According to r2SCAN, BaCu3Ga4 [#123] (remark: doubtful: it includes the strain energy of another functional's geometry) has a ΔHf of -0.19 eV atom⁻¹.

According to PBEsol, PbAl2Te4 [#97] has a ΔHf of -0.37 eV atom⁻¹.

At the r2SCAN level, Pd2LiBi [#221] (remark: doubtful: it includes the strain energy of another functional's geometry) shows a ΔHf of -0.32 eV atom⁻¹.

Experiment gives SrHfO3 (monoclinic) a formation enthalpy of -1827 kJ/mol. According to LDA, tetragonal strontium hafnate [#140] (remark: doubtful: it includes the strain energy of another functional's geometry) has a ΔHf of -3.81 eV atom⁻¹.

At the PBE level, VMoS4 [#187] (remark: doubtful: it includes the strain energy of another functional's geometry) shows a ΔHf of -0.94 eV atom⁻¹.

At the PBEsol level, SrAl2SnO6 [P4/mmm] shows a ΔHf of -2.36 eV atom⁻¹.

According to optB88-vdW, B4AlSb5 [#44] (remark: doubtful: it includes the strain energy of another functional's geometry) has a ΔHf of 0.35 eV atom⁻¹.

According to PBE, Lu2Ni3Si5 [Ibam] has a ΔHf of -0.75 eV atom⁻¹.

At the LAK level, GeTi2C2Sn [#156] (remark: doubtful: it includes the strain energy of another functional's geometry) shows a ΔHf of 0.23 eV atom⁻¹.

At the PW91 level, SnSi2CGe2 [#156] (remark: doubtful: it includes the strain energy of another functional's geometry) shows a ΔHf of 0.48 eV atom⁻¹.

At the LDA level, CdSnSeTe [#25] shows a ΔHf of -0.32 eV atom⁻¹.

At the MACE-MPA-0 (machine-learned potential) level, PbGe3Se3Te [P4/mmm] shows a ΔHf of -0.17 eV atom⁻¹.

According to optB88-vdW, TaMoS4 [Pm] has a ΔHf of -1.19 eV atom⁻¹.

At the LAK level, InAl2N3 [#156] shows a ΔHf of -0.99 eV atom⁻¹.

According to PBEsol, Sr2NiTeO6 [#87] has a ΔHf of -1.95 eV atom⁻¹.

At the LDA level, Mg3ZnSSe3 [#160] (remark: doubtful: it includes the strain energy of another functional's geometry) shows a ΔHf of -1.13 eV atom⁻¹.

At the PBEsol level, RuAg [P63/mmc] shows a ΔHf of 0.59 eV atom⁻¹.

According to LDA, HfZr2VS8 [P3m1] has a ΔHf of -1.59 eV atom⁻¹.

At the rev-vdW-DF2 level, Hf3Pb3C4Ge2 [#156] shows a ΔHf of 0.51 eV atom⁻¹.

At the r2SCAN+D3(BJ) level, In4Ga2P3As3 [Cm] (remark: doubtful: it includes the strain energy of another functional's geometry) shows a ΔHf of -0.38 eV atom⁻¹.

According to PBEsol, SnZnO2 [#156] has a ΔHf of -1.17 eV atom⁻¹.

At the PET-OMat-S (machine-learned potential) level, NbMo7N8 [#156] shows a ΔHf of -0.55 eV atom⁻¹.

At the PBEsol level, VGe2As [#160] (remark: doubtful: it includes the strain energy of another functional's geometry) shows a ΔHf of 0.10 eV atom⁻¹.

At the PBEsol level, MnCo2 [#164] shows a ΔHf of 0.05 eV atom⁻¹.

According to PBE+D3(BJ), TaHfTe4 [#10] has a ΔHf of -0.55 eV atom⁻¹.

At the LDA level, Ge3Sn [#8] (remark: doubtful: it includes the strain energy of another functional's geometry) shows a ΔHf of 0.07 eV atom⁻¹.

At the revTPSS level, Ta2HfW2C5 [#12] (remark: doubtful: it includes the strain energy of another functional's geometry) shows a ΔHf of -0.49 eV atom⁻¹.

At the MACE-MPA-0 (machine-learned potential) level, LuPtNiSi2 [#107] shows a ΔHf of -0.83 eV atom⁻¹.

At the PBE level, WMoIrPt [#25] shows a ΔHf of -0.32 eV atom⁻¹.

At the MACE-MPA-0 (machine-learned potential) level, ZnCuO2 [#99] (remark: doubtful: it includes the strain energy of another functional's geometry) shows a ΔHf of -0.86 eV atom⁻¹.

When CoCl2 (R-3m) is measured, the formation enthalpy is -1.08 eV/atom (298 K, assessed thermochemical data). At the LDA level, cobalt dichloride [#12] (remark: not the ground state; doubtful: it includes the strain energy of another functional's geometry) shows a ΔHf of -0.63 eV atom⁻¹.

According to PBEsol, PtNi2Sn [Fm-3m] has a ΔHf of -0.25 eV atom⁻¹.